| crystal | symmetry | case | functional | remark | result | expt. |
|---|---|---|---|---|---|---|
| Fe5Ni3 | I4/mmm | - | SCAN+rVV10 | - | magnetic moment 2.11 μB/atom | Fe0.625Ni0.375 (alloy): saturation moment per atom 1.914 μB (2 K, mean moment, mainly fcc) |
| ZnGa2SnO6 | P-6m2, no. 187 | - | r2SCAN+D3(BJ) | - | formation energy -1.58 eV/atom | - |
| CsAgS3 | C2/c, no. 15 | - | PET-OMat-S (machine-learned potential) | - | lowest optical phonon at the zone centre (negative if imaginary) 31.34 cm⁻¹ | - |
| Cr8Al | C2/m, no. 12 | - | SevenNet-0 (machine-learned potential) | - | formation energy -0.06 eV/atom | - |
| Cd3BeS2Te2 | Pm, no. 6 | - | MACE-MPA-0 (machine-learned potential) | without LO-TO splitting | highest zone-center phonon 419 cm-1 | - |
| BaAgP | P63/mmc, no. 194 | - | r2SCAN | - | formation energy -0.87 eV/atom | - |
| potassium magnesium phosphate | P21/c, no. 14 | - | BLYP | - | electron effective mass 0.50 m_e | - |
| Ca2Pd2GaSn3 | Cm, no. 8 | - | LDA | - | calculated band gap 0.00 eV | - |
| BaPO3 | Fm-3m, no. 225 | - | AM05 | - | calculated smallest direct gap 2.002 eV | - |
| Na2CdSnCl6 | R3, no. 146 | - | DD-r2SCANH | - | calculated smallest direct gap 5.084 eV | - |
| Cs2KHS2O8 | C2/m, no. 12 | - | r2SCAN+D3(BJ)-ATM | without LO-TO splitting | highest zone-center phonon 1601 cm-1 | - |
| MnCo2In | Fm-3m, no. 225 | - | PBEsol | - | lowest optical phonon at the zone centre (negative if imaginary) 202.5 cm⁻¹ | - |
| keatite (SiO2) | P43212 | - | r2SCAN | - | electron effective mass 0.53 m_e | SiO2 (amorphous): electron mass 0.5 m_e (film, tunnelling effective mass, thermally grown thin oxide, Fowler-Nordheim tunnelling) |
| ordered Sr0.5Ca0.5PdAl2Si | C2, no. 5 | -2.4% (100) biaxial strain | HSE03+SOC | - | calculated band gap 0.00 eV | - |
| BaSrHgP2 | Cmc21, no. 36 | - | LDA | - | formation energy -1.04 eV/atom | - |
| Pb4HgS4Te | I4/m, no. 87 | - | HSE06 | doubtful: it includes the strain energy of another functional's geometry | formation energy -0.39 eV/atom | - |
| VSn3Se8 | P-3m1 | -0.75% biaxial strain in the (0001) plane | HSE06+D3(BJ) | - | calculated band gap 0.00 eV | - |
| PtRhNiAl3 | I4/mmm, no. 139 | - | PBEsol | - | density of states within about 0.4 eV of the Fermi level 0.383 states/eV per atom | - |
| CoAg6Al | P4/mmm, no. 123 | - | r2SCAN | not the ground state; doubtful | formation energy 0.11 eV/atom | - |
| PtCu3 | Pmm2 | -2% uniaxial strain along [010] | r2SCAN | - | reflectance at 589 nm 62.90 %; refractive index at 589 nm 2.475; extinction coefficient at 589 nm 3.822; refractive index at 193 nm 1.323; extinction coefficient at 193 nm 1.685 | - |
| C9H9ClN2O2 | P-1, no. 2 | +0.8% (001) biaxial strain | HSE06+D3(BJ) | - | volume 10.0 Å³/atom | unstrained C9H9ClN2O2 (P-1): volume 10.20 Å³/atom (298 K, diffraction) |
| Zr4PdPt3Ge4 | Pm, no. 6 | - | PBEsol | - | reflectance at 589 nm 50.30 %; refractive index at 589 nm 3.768; extinction coefficient at 589 nm 2.755; refractive index at 193 nm 1.948; extinction coefficient at 193 nm 2.279 | - |
| ordered CdS0.25Se0.5Te0.25 | R3m, no. 160 | - | PET-MAD-S 1.6 (machine-learned potential) | - | formation energy -0.71 eV/atom | - |
| MgHg3S2Se2 | R3m | - | rMGGAC | - | electron effective mass 0.11 m_e | - |
| Hf2TiNi4Ge4 | Immm, no. 71 | +1.6% [010] uniaxial strain | HSE06 | - | volume 14.5 Å³/atom | - |
| AuIn2SnBi | P3m1, no. 156 | +1.5% (0001) biaxial strain | SCAN+rVV10 | - | volume 26.8 Å³/atom | - |
| NbPd2 | Immm, no. 71 | - | r2SCAN | - | volume 15.6 Å³/atom | - |
| C2H7ClN4O5 | P21/c | at 2 GPa | HSE06+D3(BJ) | without LO-TO splitting | highest zone-center phonon 3697 cm-1 | - |
| Mn5Co6Ge | Immm | +1% uniaxial strain along [001] | r2SCAN | - | calculated band gap 0.00 eV | - |
| Pd6Ni | C2/m, no. 12 | - | PBEsol | - | volume 14.1 Å³/atom | - |
| Hf3Co8Cu | R3m | - | r2SCAN | - | magnetic moment 0.80 μB/atom | - |
| Ca2Cu3PdGe2P2 | C2, no. 5 | +0.8% (001) biaxial strain | r2SCAN | - | volume 16.8 Å³/atom | - |